Experimentally, InTe (Fm-3m) has a volume of 29.22 Å³/atom (diffraction). PBEsol gives indium(II) telluride (Pnnm) a volume of 30.0 A^3/atom.
PET-MAD-S 1.6 (machine-learned potential) gives GaAl<sub>2</sub>N<sub>3</sub> (gallium aluminum nitride) (Cm) (under uniaxial strain of +2% in the [100] direction) a volume of 10.9 A^3/atom.
When unstrained V3Ge (Pm-3n) is measured, the volume is 13.69 Å³/atom (diffraction). r²SCAN gives A15 V<sub>3</sub>Ge (under uniaxial strain of +2% in the [111] direction) a volume of 13.4 A^3/atom.
r²SCAN predicts that zinc-blende GaBi (F-43m) (-0.8% uniaxial strain along [001]) has a volume of 32.0 A^3/atom.